Heusler TiCo2Sn
functional: PBEsol
formation energy per atom: -0.42 eV/atom
measured: formation enthalpy = -154 kJ/mol (powder, 298 K, high-temperature direct synthesis calorimetry)